Benchmark for C5H7NO (P21/c)

Volume: calculated: r2SCAN+rVV10 8.38 Å³/atom | measured: 8.76 Å³/atom (103 K, diffraction)